When orthorhombic BeSiN$_{2}$ (uniaxial strain ∥ [010]: -2.4%, transverse dimensions constant) is calculated with r2SCAN, the calculated smallest direct gap is 5.917 eV.
We ran HSE06 on CaNb$_{2}$S$_{6}$ (C2/m) (under uniaxial strain of -3% in the [100] direction) and found that its calculated smallest direct gap is 1.836 eV, its E$_{strain}$ is 3.539 meV/atom and its σ$_{uniaxial}$ (tensile > 0) is -1.413 GPa.
We ran HSE06 on RbInI$_{4}$O$_{12}$ (C2) ((001) in-plane biaxial strain of +1%) and found that its calculated smallest direct gap is 4.564 eV.
When Li$_{2}$O (Pnma) ((100) in-plane biaxial strain of +3%) is calculated with MN15, the calculated smallest direct gap is 8.623 eV.
We ran HSE06 on In2GaBP4 (I-42m) (on the lattice of In2GaBAs4) and found that its calculated smallest direct gap is 1.036 eV.
When K2SnSeTe (P21/m) (+1.5% uniaxial strain along [010]) is calculated with r2SCANh, the calculated smallest direct gap is 1.680 eV.
We ran HSE06 on CuNbO$_{3}$ (R$\bar{3}$) and found that its calculated smallest direct gap is 2.378 eV. In experiments on CuNbO3 (C2/m), the smallest direct gap is 2.09 eV (powder, diffuse reflectance).
We ran SCAN+rVV10 on C$_{12}$H$_{12}$O$_{4}$ (C2/m) (under an applied pressure of 4.5 GPa) and found that its calculated smallest direct gap is 4.432 eV.
When CsTl2NbTe4 (I-42m) is calculated with AK13, the calculated smallest direct gap is 1.971 eV.
When Hf$_{4}$SnS$_{3}$Se$_{7}$ (P3m1) (under uniaxial strain of -0.8% in the [1$\bar{1}$00] direction) is calculated with r2SCAN+D3(BJ), the calculated smallest direct gap is 1.426 eV.
When Pb$_{7}$Se$_{6}$Te (R3m) is calculated with SCAN+rVV10, the calculated smallest direct gap is 1.218 eV.
We ran HSE06 on monoclinic Pb₃SeSTe (C2/c, no. 15) and found that its calculated smallest direct gap is 0.782 eV.